First-principles data

crystal  space group  functional  calculated band-gap energy [eV]  lab value
Rb2Se2O7  C2/c  G0W0 with spin-orbit coupling  7.11  -
Hf3ZrO8  P2  HSE  6.24  -
CaMg5Sb4  No. 164  HSE  0.84  -
YF3  No. 165  evGW0  12.64  -
TiTaSi  No. 70  r²SCAN  0.00  -
tetragonal double perovskite Ba2YTaO6  -  HSE  5.08  Ba2YTaO6 (Fm-3m): band gap 4.6 eV (powder, diffuse reflectance)
HfSn  No. 198  r²SCAN  0.00  -
La3AsO6  No. 36  HSE  4.42  -
In2Si2O7  No. 14  DD-RSH-CAM with spin-orbit coupling  6.46  -
ZrIn3  I4/mmm  r²SCAN  0.00  -
CsAlO2  No. 227  an optimally tuned hybrid with spin-orbit coupling  7.58  -
GaSbO4  No. 109  r²SCAN  1.73  -
Mg4Te3Se  No. 115  HSE  3.06  -
SrZnO2  No. 62  HSE  3.85  SrZnO2 (Pnma): band gap 3.95 eV (nanostructure, optical absorption edge)
NaCl-type YBi  -  r²SCAN+rVV10  0.00  band gap 0 eV (metallic, no gap)
Ca2SF2  No. 164  r²SCAN+rVV10  3.94  -
SrGeS3  No. 14  HSE  3.30  -
SrCu2S2  No. 141  HSE  3.07  -
SrBi2Nb2O9  No. 36  r²SCAN  2.80  band gap 3.43 eV (powder, UV-visible absorption edge)
NiVTe2  No. 164  r²SCAN  0.00  -
pyrochlore Sc2Si2O7  No. 227  r²SCAN  4.32  -
FeGa3  P42/mnm  r²SCAN  0.61  -
double perovskite Sr2ZnMoO6  No. 87  HSE  3.65  band gap 2.7 eV (powder, diffuse reflectance)
NaCa4B3N6  Im-3m  GW (G₀W₀@r²SCAN)  3.96  -
Sr2LaAu6  No. 191  r²SCAN  0.00  -
InAl2N3  No. 36  HSE  3.54  -
CaAuGa  No. 62  r²SCAN  0.00  -
Cd4OS3  I-42m  G0W0 with spin-orbit coupling  1.68  -
ScV2Ga4  No. 139  r²SCAN  0.00  -
B1 SrO  -  DD-r²SCANH with spin-orbit coupling  6.11  band gap 5.8 eV